| crystal | symmetry | system | functional | cell volume per atom [Å³ per atom] | measured |
|---|---|---|---|---|---|
| monoclinic KAsSe2 | C2/c | - | r2SCAN+rVV10 | 30.9 | KAsSe2 (P1): volume = 30.79 Å³/atom (diffraction) |
| tetragonal LiRhH | P4/mmm | - | DFT (r2SCAN) | 9.2 | - |
| Pa3Pt2Cd4 | P-62m | - | DFT (r2SCAN) | 22.7 | - |
| alpha-quartz SiO2 | P3_221 | - | DFT (r2SCAN) | 12.6 | volume = 12.58 Å³/atom (diffraction) |
| monoclinic LaMg2I7 | C2/m | - | r2SCAN+rVV10 | 36.7 | - |
| monoclinic RbLuHfO4 | P2/m | - | r2SCAN+rVV10 | 17.6 | - |
| BeThN2 | Cmc21 | - | r2SCAN+rVV10 | 14.0 | - |
| tetragonal perovskite RbTaO3 | P4mm | - | DFT (r2SCAN) | 13.3 | RbTaO3 (C2/m): volume = 16.53 Å³/atom (diffraction) |
| monoclinic Ba2TiO4 | C2/m | - | DFT (PBEsol) | 17.2 | Ba2TiO4 (P21/c): volume = 17.65 Å³/atom (diffraction) |
| tetragonal YCoGa5 | P4/mmm | - | DFT (r2SCAN) | 16.9 | - |
| NbOBr2F | Imm2 | - | r2SCAN+D4 | 24.5 | - |
| tetragonal RbIr4Ge3 | P4/mmm | - | DFT (r2SCAN) | 20.2 | - |
| monoclinic La3Ge2BrCl2 | C2/m | non-spin-polarized | r2SCAN+rVV10 | 28.4 | - |
| tetragonal CsAu2Zn2 | I4/mmm | - | r2SCAN+rVV10 | 23.9 | - |
| AuSb3 | Im-3m | - | r2SCAN+rVV10 | 25.5 | volume = 28.09 Å³/atom (diffraction) |
| monoclinic K3Nb2Cl15 | C2 | - | r2SCAN+rVV10 | 28.4 | - |